{"formula": "Fm3̄m Al(111)/Fm3̄m Pd(111), fit 2", "xc": "r2SCAN+rVV10", "interfacial work of separation [J/m^2]": 4.46, "shortest interfacial contact distance [Å]": 2.32, "contact potential difference Φ(Al) − Φ(Pd) [eV]": -1.29}
{"formula": "Fm3̄m TaC(100)/P6/mmm YB₂(101̄1)", "xc": "r2SCAN+rVV10", "interfacial work of separation [J/m^2]": 2.29, "shortest interfacial contact distance [Å]": 1.57, "contact potential difference Φ(TaC) − Φ(YB₂) [eV]": 0.189}
{"formula": "RbY(SeO₃)₂", "sg": "Pnma, no. 62", "xc": "r²SCAN", "atomic volume [Å³ per atom]": 17.6, "experiment": "volume = 17.33 Å³/atom (298 K, diffraction)"}
{"formula": "P3̄m1 BaMg₂Bi₂(0001)/P6₃mc CdS(0001)A", "xc": "r2SCAN+rVV10", "interfacial work of separation [J/m^2]": 0.967, "shortest interfacial contact distance [Å]": 2.60, "interface dipole potential [eV]": -0.654}
{"formula": "1L-W₀.₅Mo₀.₅Te₂/1L-SiH", "xc": "r2SCAN+rVV10 with HSE06 band edges", "remark": "this method failed a lab check: barrier for holes", "E_v(SiH) - E_v(W0.5Mo0.5Te2) [eV]": -0.652}
{"formula": "P6₃/mmc C(0001)/P1̄ Te₃SeO₈(001)", "xc": "r2SCAN+rVV10", "shortest interfacial contact distance [Å]": 3.11, "interface dipole potential [eV]": -0.128}
{"formula": "P3̄m1 La₂O₂S(0001)/C2/m AlNbO₄(001)", "xc": "r2SCAN+rVV10", "interfacial work of separation [J/m^2]": 1.18, "shortest interfacial contact distance [Å]": 1.83, "interface dipole potential [eV]": -1.24}
{"formula": "Im3̄m Fe(110)/R3̄c Al₂O₃(0001), fit 2", "xc": "r2SCAN+rVV10", "remark": "this method failed a lab check: work of separation", "interfacial work of separation [J/m^2]": 1.68}
{"formula": "P63/mmc Cd(0001) on R-3m Ba3As2O8(0001)", "xc": "r2SCAN+rVV10", "shortest interfacial contact distance [Å]": 2.69, "interface dipole potential [eV]": 1.80}
{"formula": "P4/mmm Ba2Nb5O9(001) on C2/m AlNbO4(001)", "xc": "r2SCAN+rVV10", "shortest interfacial contact distance [Å]": 2.30, "interface dipole potential [eV]": -0.577}
{"formula": "P63/m Si3N4(10-10) on P42/mnm TiO2(100), fit 2", "xc": "r2SCAN+rVV10", "interfacial work of separation [J/m^2]": 1.45, "shortest interfacial contact distance [Å]": 1.68, "interface dipole potential [eV]": 1.49}
{"formula": "1L-CaFI/1L-PtTe₂", "xc": "HSE06 with r2SCAN's spin-orbit shift", "theoretical band gap of PtTe₂ [eV]": 0.646, "theoretical band gap of CaFI [eV]": 5.25}
{"formula": "Al₀.₉₃₇₅In₀.₀₆₂₅N/AlN heterojunction, (101̄0) orientation, at the in-plane lattice constant of AlN", "xc": "HSE06 with spin–orbit coupling", "remark": "this method failed a lab check: barrier for holes", "E_v(Al0.9375In0.0625N) - E_v(AlN) [eV]": 0.139}
{"formula": "R-3m RbLaO2(10-14) on Fd-3m Ge(110)", "xc": "r2SCAN+rVV10", "interfacial work of separation [J/m^2]": 0.689, "shortest interfacial contact distance [Å]": 1.77, "interface dipole potential [eV]": -2.05}
{"formula": "R3̄m PtCoO₂(0001) on P6̄m2 InSe(0001), fit 2", "xc": "r2SCAN+rVV10 with HSE06 band edges", "remark": "this method failed a lab check: a barrier's change between two metals on one substrate", "n-type SBH [eV]": 0.202, "p-type SBH [eV]": 0.900}
{"formula": "P6₃/mmc CuScO₂(112̄2)/Cmc2₁ Sr₂Nb₂O₇(010)", "xc": "r2SCAN+rVV10", "interfacial work of separation [J/m^2]": 1.04, "shortest interfacial contact distance [Å]": 1.85, "interface dipole potential [eV]": 0.427}
{"formula": "I4/mcm CuAl₂(211)/P3̄1m BaSb₂O₆(101̄1)", "xc": "r2SCAN+rVV10", "remark": "this method failed a lab check: work of separation", "interfacial work of separation [J/m^2]": 1.99}
{"formula": "In3AlN4", "sg": "Cm", "xc": "r²SCAN", "enthalpy of formation [eV per atom]": -0.41}
{"formula": "P6₃/mmc Os(0001) on Pnma Sb₂Se₃(100)", "xc": "r2SCAN+rVV10 with HSE06 band edges", "remark": "this method failed a lab check: a barrier's change between two metals on one substrate", "n-type SBH [eV]": 0.730, "p-type SBH [eV]": 0.611}
{"formula": "P4₂/mnm GeO₂(110)/F4̄3m ZnSe(110)", "xc": "r2SCAN+rVV10", "interfacial work of separation [J/m^2]": 0.283, "shortest interfacial contact distance [Å]": 2.19, "interface dipole potential [eV]": -0.266}
{"formula": "Ga₀.₁₂₅In₀.₈₇₅As/AlSb heterojunction, (001) orientation, at the in-plane lattice constant of InAs", "xc": "HSE06 with spin–orbit coupling", "E_c(AlSb) - E_c(Ga0.125In0.875As) [eV]": 1.35, "E_v(Ga0.125In0.875As) - E_v(AlSb) [eV]": -0.190, "theoretical band gap of Ga0.125In0.875As [eV]": 0.256, "theoretical band gap of AlSb [eV]": 1.42}
{"formula": "I4₁/amd TiO₂(101)/P3̄m1 SnSe₂(0001)", "xc": "r2SCAN+rVV10", "interfacial work of separation [J/m^2]": 0.274, "shortest interfacial contact distance [Å]": 2.92, "interface dipole potential [eV]": 0.138}
{"formula": "P6₃mc CdS(0001)A/R3̄m RbTmS₂(0001), fit 3", "xc": "r2SCAN+rVV10", "interfacial work of separation [J/m^2]": 0.522, "shortest interfacial contact distance [Å]": 2.60, "interface dipole potential [eV]": 2.92}
{"formula": "LuNiAl", "sg": "P-62m", "case": "(10-10) surface, no spin", "xc": "r²SCAN", "surface energy γ [J/m^2]": 1.80}
{"formula": "P6₄22 TaSi₂(101̄0)/Cmcm Pd₃S(001)", "xc": "r2SCAN+rVV10", "interfacial work of separation [J/m^2]": 4.17, "shortest interfacial contact distance [Å]": 2.31, "contact potential difference Φ(TaSi₂) − Φ(Pd₃S) [eV]": -0.570}
{"formula": "I4/mmm Bi₂O₂Te(112)/Fd3̄m Si(111) junction, fit 2", "xc": "r2SCAN+rVV10 with HSE06 band edges", "E_v(Bi₂O₂Te) - E_v(Si) [eV]": -0.115, "E_c(Bi₂O₂Te) - E_c(Si) [eV]": -1.03}
{"formula": "Fm3̄m Al(110)/F4̄3m ZnSe(110)", "xc": "r2SCAN+rVV10", "shortest interfacial contact distance [Å]": 2.50, "interface dipole potential [eV]": -0.469}
{"formula": "MoS2 on BiClTe", "xc": "HSE06 with r2SCAN's spin-orbit shift", "theoretical band gap of BiClTe [eV]": 1.54, "theoretical band gap of MoS₂ [eV]": 2.07}
{"formula": "Fm3̄m TaN(100) on Fm3̄m KCl(100), fit 2", "xc": "r2SCAN+rVV10 with HSE06 band edges", "remark": "this method failed a lab check: a barrier's change between two metals on one substrate", "n-type SBH [eV]": 1.57, "p-type SBH [eV]": 5.02}
{"formula": "Fm3̄m NiSi₂(110)/F4̄3m BeSe(110)", "xc": "r2SCAN+rVV10", "shortest interfacial contact distance [Å]": 2.49, "interface dipole potential [eV]": 0.0528}
{"formula": "Fm3̄m Pd(110) on Pnma Sb₂S₃(100)", "xc": "r2SCAN+rVV10 with HSE06 band edges", "remark": "this method failed a lab check: a barrier's change between two metals on one substrate", "n-type SBH [eV]": 0.697, "p-type SBH [eV]": 1.09}
{"formula": "Fm3̄m TiC(100)/P6₃mc AlN(101̄0)", "xc": "r2SCAN+rVV10", "shortest interfacial contact distance [Å]": 1.55, "interface dipole potential [eV]": 0.665}